Calculated properties

| Compound | Space group | Case | Functional | Result | experimental value |
|---|---|---|---|---|---|
| ordered Cs2Hg1.5Zn1.5SiSe6 | C2/c, #15 | temperature: 300 | Boltzmann equation in r2SCAN | mean κ_lat at T = 300 K obtained by solving the phonon Boltzmann equation with r2SCAN force constants 0.33 W m⁻¹ K⁻¹; lattice thermal conductivity along the least conductive direction at 300 K (BTE, r2SCAN) 0.26 W m⁻¹ K⁻¹; κL,max/κL,min at 300 K (r2SCAN, BTE) 1.44; mean fractional phonon linewidth ⟨Γ/ω⟩ at T = 300 K from r²SCAN 6.0 %; r2SCAN coherence fraction κC/(κP + κC) at 300 K 43 % | - |
| SrCd2Sb2 | P-3m1, #164 | temperature: 300 | Boltzmann equation in r2SCAN+rVV10 | mean κ_lat at T = 300 K obtained by solving the phonon Boltzmann equation with r2SCAN force constants 2.63 W m⁻¹ K⁻¹; lattice thermal conductivity along the least conductive direction at 300 K (BTE, r2SCAN) 1.95 W m⁻¹ K⁻¹; κL,max/κL,min at 300 K (r2SCAN, BTE) 1.53; average frequency-normalised phonon linewidth at 300 K (Boltzmann transport, r2SCAN) 2.95 %; coherence fraction κC/(κP + κC) at 300 K from r2SCAN BTE calculations 3.86 % | thermal conductivity 2 W/(m K) (polycrystal, 300 K, less the electrons' part) |
| Ga2Te5 | I4/m, #87 | temperature: 300 | Boltzmann equation in r2SCAN+rVV10 | mean κ_lat at T = 300 K obtained by solving the phonon Boltzmann equation with r2SCAN force constants 3.10 W m⁻¹ K⁻¹; lattice thermal conductivity along the least conductive direction at 300 K (BTE, r2SCAN) 2.54 W m⁻¹ K⁻¹; κL,max/κL,min at 300 K (r2SCAN, BTE) 1.67; average frequency-normalised phonon linewidth at 300 K (Boltzmann transport, r2SCAN) 1.17 %; coherence fraction κC/(κP + κC) at 300 K from r2SCAN BTE calculations 1.55 % | - |
| Mo2Te3Se | P63/mmc | temperature: 300 | Boltzmann equation in r2SCAN+rVV10 | mean κ_lat at T = 300 K obtained by solving the phonon Boltzmann equation with r2SCAN force constants 15.51 W m⁻¹ K⁻¹; lattice thermal conductivity along the least conductive direction at 300 K (BTE, r2SCAN) 2.08 W m⁻¹ K⁻¹; κL,max/κL,min at 300 K (r2SCAN, BTE) 10.70; average frequency-normalised phonon linewidth at 300 K (Boltzmann transport, r2SCAN) 0.40 %; coherence fraction κC/(κP + κC) at 300 K from r2SCAN BTE calculations 0.90 % | - |